TiRh$_{5}$ [Cmmm] / vdW-DF3-opt2 / density of states within about 0.2 eV of the Fermi energy 1.097 states/eV per atom
Heusler Co$_{2}$MnGa [Fm$\bar{3}$m], +4.5% [111] uniaxial strain, lateral dimensions fixed / HSE06 / density of states within about 0.2 eV of the Fermi energy 0.244 states/eV per atom / spin polarisation in the vicinity of the Fermi level 3.47 % / maximum spin magnetic moment on a single atom 4.071 μ_B [experiment: unstrained Co2MnGa (L21, Fm-3m): ordered moment 3 μB (for Mn)]
HfNbPd$_{4}$ [Pmmm] / PBEsol / theoretical E$_{g}$ 0.00 eV
In3NO3 [R-3m] / r2SCAN / E$_{form}$ -1.31 eV per atom
Cd$_{2}$SiO$_{4}$ [I$\bar{4}$2d] / r2SCAN / E$_{form}$ -2.06 eV per atom
MnHgCl$_{2}$ [C2/m] / HSE06 (remark: doubtful: it relaxed to a cell whose proportions differ from the given one's by over 8%) / hole effective mass (harmonic mean over directions) 0.675 m_e / G$_{VRH}$ 3.66 GPa / Young's modulus (Voigt–Reuss–Hill average) 9.18 GPa / maximum spin magnetic moment on a single atom 4.622 μ_B / polycrystalline Poisson's ratio ν (Hill average) 0.255 / aggregate compressional wave velocity V$_{P}$ 1.608 km s⁻¹
Lu$_{4}$Au$_{3}$Li [P4/mmm] / PBEsol / mass per unit volume 12.57 g/cm3 / ⟨d$_{NN}$⟩ 2.987 Å / cell length a 3.521 Å / unit-cell parameter c 13.82 Å / average nearest-neighbor distance at the 14-coordinate Lu site 3.233 Å
TlAlNAs [R3m] / WC / density of states within about 0.2 eV of the Fermi energy 0.253 states/eV per atom
Ti4BN3 [Pm-3m] / LAK / E$_{form}$ -1.53 eV per atom
Ga3Al4As7 [I-4m2] / PET-MAD-S 1.6+D3(BJ) (machine-learned potential) / bulk modulus B 68 GPa
PbF$_{2}$ [P4$_{2}$/mnm] / HSE06 (remark: doubtful: it includes the strain energy of another functional's geometry) / E$_{form}$ -2.36 eV per atom [experiment: PbF2 (orthorhombic, Pnma): formation enthalpy -664 kJ/mol]
ordered Mo$_{0.75}$W$_{0.25}$O$_{2}$ [Pm$\bar{3}$m] / r2SCAN / atomic volume 10.0 Å3/atom
VGe$_{2}$ [I4/mmm] / optB88-vdW / atomic volume 15.5 Å3/atom
TiPdSn [F$\bar{4}$3m], fixed HfPdSn cell / HSE06 / theoretical direct band gap 1.502 eV
Mg$_{2}$SnPbPAs$_{3}$ [P1] / PET-OMAD-S (machine-learned potential) / atomic volume 27.5 Å3/atom
KNa$_{2}$TlBr$_{2}$Cl$_{2}$ [P2/m] / PBEsol+D3(BJ) (remark: doubtful: it includes the strain energy of another functional's geometry) / mixing energy relative to KNa$_{2}$TlCl$_{4}$ and KNa$_{2}$TlBr$_{4}$ in the P2/m structure 12.33 meV atom⁻¹
CaZrSi$_{2}$O$_{7}$ [C2] / r2SCAN / cell length a 6.855 Å / b 8.678 Å / unit-cell parameter c 4.690 Å / mass per unit volume 3.638 g/cm3 / ⟨d$_{NN}$⟩ 1.725 Å / interaxial angle β in the conventional cell 101.5 ° [experiment: a = 6.852 Å (single crystal, single-crystal X-ray diffraction, on the paper's own axes), density 3.63 g/cm³ (gittinsite)]
CoNiCuIn [Pmmm] / vdW-DF2 / atomic volume 14.8 Å3/atom
ordered YSe$_{0.75}$S$_{0.25}$ [Pm$\bar{3}$m] / PET-OMAD-S (machine-learned potential) (remark: without LO-TO splitting) / top zone-centre optical mode 243 cm⁻¹
Zr2AgCu [P4mm], on the lattice of Ti2AgCu / TM / density of states within about 0.2 eV of the Fermi energy 0.514 states/eV per atom / average Fermi velocity 5.283 10⁵ m/s
Ru7Rh [Cmm2] / TM / density of states within about 0.2 eV of the Fermi energy 0.840 states/eV per atom
Au2HgSnSSe3 [Cm], on the lattice of Ag2HgSnSSe3 / PBEsol / average nearest-neighbor distance at the 4-coordinate Au site 2.586 Å
V$_{2}$MoN$_{3}$ [R32] / r2SCAN-L / atomic volume 9.1 Å3/atom
Ga4AlP3As2 [R3m] / PBEsol / softest optical mode frequency at q = 0 (negative if unstable) 46.91 cm⁻¹ / orientation-averaged phonon thermal conductivity at 300 K 27.46 W/(m K) / phonon thermal conductivity κ$_{ph}$ in the plane normal to c at 300 K 31.86 W/(m K) / κ$_{ph}$ ∥ c at 300 K 18.66 W/(m K) / average lattice thermal conductivity of the isotopically pure crystal at 300 K 27.98 W/(m K)